Within vdW-DF3-opt1, AuPd2Zn in Cmmm is found to have a mean density of states in a window of roughly ±0.4 eV centred on E_F of 0.284 states/eV per atom.

Within DFT-r2SCAN, monoclinic AlGaO3 in C2/m is found to have a polycrystalline shear modulus in the Voigt-Reuss-Hill approximation of 94.31 GPa, a Hill-averaged Young's modulus of 243.7 GPa, a highest zone-center phonon frequency of the computed cell of 810.9 cm-1, an energy of mixing ΔE_mix (reference states: Ga2O3 and Al2O3, both in space group C2/m) of 13.50 meV per atom, a VRH Poisson's ratio of 0.292 and a v_L (polycrystal) of 8.191 km/s.

FeNiPt2 in C2/m was studied in DFT-r2SCAN, where its mean density of states in a window of roughly ±0.4 eV centred on E_F equals 0.780 states/eV per atom, its spin polarisation near the Fermi level equals -64.18 % and its largest local spin magnetic moment μ_spin equals 3.396 μ_B.

AuC2SV4 in P-6m2 was studied in WC, where its mean density of states in a window of roughly ±0.2 eV centred on E_F equals 0.693 states/eV per atom.

BaMgTe3Zn in Cmcm was studied in r2SCAN+D3(BJ)-ATM (remark: doubtful: it includes the strain energy of another functional's geometry), where its formation energy from the elements equals -1.05 eV atom⁻¹.

Hg2STe in P-4m2 (+2% (001) biaxial strain) was studied in PBEsol+D3(BJ), where its average volume per atom equals 29.1 Å^3/atom.

Within r2SCAN+rVV10, F3W in C2/m (+0.8% (001) biaxial strain) is found to have a lowest optical phonon frequency at Γ (imaginary shown as negative) of 184.4 cm-1.

Within DFT-r2SCAN, F6SrZr in Fm-3m is found to have a lowest optical phonon frequency at Γ (imaginary shown as negative) of 21.61 cm-1, a ⟨ε_∞⟩ of 1.840, an orientationally averaged refractive index in the long-wavelength limit of 1.356 and an optical birefringence (extraordinary minus ordinary) of 0.000.

Ba2NiO6Pd in P-3m1 was studied in r2SCAN+rVV10, where its formation energy from the elements equals -1.86 eV atom⁻¹.

BeMgSnSiP4 in I-4 was studied in DFT-PBEsol, where its C13 equals 58.09 GPa, its C33 equals 125.8 GPa, its C44 equals 48.00 GPa, its VRH Poisson's ratio equals 0.283, its v_L (polycrystal) equals 6.400 km/s and its transverse acoustic velocity v_T in polycrystalline form equals 3.520 km/s.

Within mBEEF, BeS2Zn in P-4m2 is found to have a hole effective mass (harmonic mean over directions) of 0.490 m0.

Within vdW-DF-C09, trigonal BaSi2 is found to have an average volume per atom of 25.1 Å^3/atom. Experimentally, BaSi2 (P-3m1) has a volume of 25.20 Å³/atom (diffraction).

Within DD-PBE0, Al6N5P in P31m (+2.4% (0001) biaxial strain) is found to have a theoretical minimum direct band gap of 4.331 eV.

Within rMS-RPBEl, GeSc3Te2 in P-3m1 (constrained to the Y3GeTe2 lattice) is found to have a mean density of states in a window of roughly ±0.2 eV centred on E_F of 0.558 states/eV per atom.

Within DFT-r2SCAN, Ge2Lu2O7 in C2/m is found to have a theoretical minimum direct band gap of 4.433 eV.

Al6P5As in P-4m2 (+0.8% uniaxial strain along [001]) was studied in rSCAN, where its theoretical minimum direct band gap equals 1.848 eV.